DFT results

Pr$_2$CrC$_2$ (Pnma)
functional: DFT-PBE
formation energy: -0.10 eV/atom

MoGeO4 (I-4m2)
functional: DFT (LDA)
formation energy: -1.95 eV/atom

SnPbSi6 (R3m)
functional: DFT-PBE
formation energy: 0.23 eV/atom

Ho$_4$Ni$_3$Al$_{16}$ (P4/mmm)
functional: DFT-PBE
formation energy: -0.48 eV/atom

TaMnCoAl (F-43m)
functional: DFT-r2SCAN
remark: doubtful: it includes the strain energy of another functional's geometry
formation energy: -0.33 eV/atom

BiSbSeTe$_2$ (C2/m), C2/m-ordered, unlike-pair fraction 67%
functional: revPBE
remark: doubtful: it includes the strain energy of another functional's geometry
formation energy: -0.20 eV/atom

GeGa2Te4 (R-3m)
functional: DFT (LDA)
formation energy: -0.05 eV/atom

lithium gallium selenide (Ama2)
functional: revPBE
remark: doubtful: it includes the strain energy of another functional's geometry
formation energy: -0.88 eV/atom

rock-salt VN (Fm-3m)
functional: DFT-PBE
formation energy: -0.99 eV/atom
measured: formation enthalpy = -217.2 kJ/mol (298 K)

TaO$_4$ (P4/mcc)
functional: DFT-r2SCAN
formation energy: -1.22 eV/atom

NaPVO$_4$ (C2/c)
functional: PBE+U
formation energy: -2.53 eV/atom

ZrTaCo$_6$Al$_4$ (Pmm2)
functional: PET-OMat-S (machine-learned potential)
formation energy: -0.46 eV/atom

VTaO$_4$ (Cmc2$_1$)
functional: DFT-PBEsol
formation energy: -2.46 eV/atom

Ca$_2$AuInO$_4$ (P4/mmm)
functional: DFT-PBE
formation energy: -1.61 eV/atom

InGaAlP$_3$ (Cm)
functional: DFT-r2SCAN
formation energy: -0.53 eV/atom

In2GaAlO6 (R3)
functional: DFT-r2SCAN
remark: doubtful: it includes the strain energy of another functional's geometry
formation energy: -2.18 eV/atom

cubic perovskite lead metastannate (Pm$\bar{3}$m)
functional: DFT-PBE
formation energy: -1.35 eV/atom

PbGeO2 (P4/nmm)
functional: DFT (LDA)
remark: doubtful: it includes the strain energy of another functional's geometry
formation energy: -1.25 eV/atom

Bi$_8$Te$_9$ (R$\bar{3}$m)
functional: SevenNet-l3i5+D3(BJ) (machine-learned potential)
formation energy: -0.22 eV/atom
measured: formation enthalpy = -286.9 kJ/mol (powder, 298 K, EMF of concentration cells)

Cr6SiAs (Pm-3)
functional: DFT-PBE
remark: doubtful
formation energy: -0.20 eV/atom

BSbO4 (I41/amd)
functional: DFT (LDA)
formation energy: -2.01 eV/atom

GeHfCSn (P3m1)
functional: LAK
remark: doubtful: it includes the strain energy of another functional's geometry
formation energy: 0.50 eV/atom

LiNb2AgO6 (R32)
functional: DFT-PBE
remark: doubtful: it includes the strain energy of another functional's geometry
formation energy: -2.17 eV/atom

SiWO5 (Amm2)
functional: DFT (LDA)
remark: doubtful: it includes the strain energy of another functional's geometry
formation energy: -2.43 eV/atom

Ti$_4$Ru$_5$Ni (P4/mmm)
functional: DFT-PBE
remark: doubtful: it includes the strain energy of another functional's geometry
formation energy: -0.49 eV/atom

Pd$_3$Au$_3$Sn$_2$ (Amm2)
functional: PET-OMat-S (machine-learned potential)
formation energy: -0.27 eV/atom

ordered Ga$_{1.5}$Al$_{0.5}$O$_3$ (R3)
functional: PW91
remark: doubtful: it includes the strain energy of another functional's geometry
formation energy: -2.14 eV/atom

SrDy2MnO5 (P4/mbm)
functional: PBE+U
formation energy: -3.21 eV/atom

ordered Cd$_{1.5}$Zn$_{1.5}$CTe (Cmm2)
functional: DFT-PBEsol
remark: doubtful: it includes the strain energy of another functional's geometry
formation energy: 0.48 eV/atom

ordered Ta$_{0.5}$Nb$_{0.5}$N (Pm)
functional: r2SCAN+rVV10
remark: doubtful: it includes the strain energy of another functional's geometry
formation energy: -1.45 eV/atom

Cu7Co (Pmmm)
functional: PET-OMat-S (machine-learned potential)
formation energy: 0.06 eV/atom

NaSr$_2$TaS$_6$ (Fm$\bar{3}$m)
functional: SevenNet-l3i5 (machine-learned potential)
formation energy: -1.08 eV/atom